Calculations on Ho₂MgRu₂Si₃ [No. 63] with r²SCAN yield an enthalpy of formation of -0.76 eV atom⁻¹.

With r²SCAN+rVV10, we obtain for a Ta₃Pd₆Hg₂(001) slab [No. 71] a WF of 4.28 eV.

Calculations on YVO₄ [No. 141] with r²SCAN+rVV10 yield a K0 of 144 GPa. Measurements on it find a bulk modulus of 130 GPa (powder, high-pressure X-ray diffraction in nitrogen).

With r²SCAN, we obtain for Zr₆Os₄Tl₃ [No. 139] a mass density of 12.20 g/cc, a formation energy ΔEcp relative to the most competing phases of 65 meV per atom, an atomisation energy per atom of 5.98 eV atom⁻¹ and a density of states at the Fermi level of 0.44 per eV per atom.